Benchmark for tsumoite (BiTe)

Lattice constant a
- calculated, rVV10: 4.524 Å
- calculated, PBE+D3(BJ): 4.423 Å
- calculated, r2SCAN+D3(BJ): 4.429 Å
- lab: 6.47 Å (298 K)
- lab: 4.422 Å (diffraction)
- lab: 4.433 Å (powder XRD)
- lab: 4.423 Å (diffraction)

Volume
- calculated, r2SCAN+rVV10: 34.93 Å³/atom
- calculated, optB86b-vdW: 34.7 Å³/atom
- calculated, PET-MAD-S 1.6+D3(BJ) (machine-learned potential): 34.8 Å³/atom
- calculated, DFT-PBE: 36.31 Å³/atom
- calculated, DFT (LDA): 32.77 Å³/atom
- calculated, r2SCAN+D4: 35.31 Å³/atom
- calculated, rev-vdW-DF2: 34.89 Å³/atom
- calculated, GFN1-xTB (tight binding): 30.92 Å³/atom
- calculated, DFT-PBEsol: 33.63 Å³/atom
- calculated, PET-OMAD-S+D3(BJ) (machine-learned potential): 31.64 Å³/atom
- calculated, vdW-DF-cx: 33.9 Å³/atom
- calculated, MACE-MPA-0+D3(BJ) (machine-learned potential): 34.17 Å³/atom
- calculated, PBE+D3(BJ): 33.67 Å³/atom
- calculated, DFT-r2SCAN: 36.27 Å³/atom
- lab: 33.94 Å³/atom (diffraction)
- lab: 33.89 Å³/atom (diffraction)

Density
- calculated, r2SCAN+D4: 7.91 g/cm³
- calculated, rVV10: 7.695 g/cm³
- calculated, DFT-r2SCAN: 7.7 g/cm³
- calculated, rev-vdW-DF2: 8.01 g/cm³
- calculated, PBE+D3(BJ): 8.301 g/cm³
- calculated, DFT-PBE: 7.7 g/cm³
- calculated, DFT-PBEsol: 8.31 g/cm³
- calculated, optB86b-vdW: 8.05 g/cm³
- calculated, r2SCAN+rVV10: 8 g/cm³
- calculated, DFT (LDA): 8.53 g/cm³
- calculated, vdW-DF-cx: 8.24 g/cm³
- lab: 8.23 g/cm³ (tsumoite)
- lab: 8.16 g/cm³ (tsumoite, hexagonal)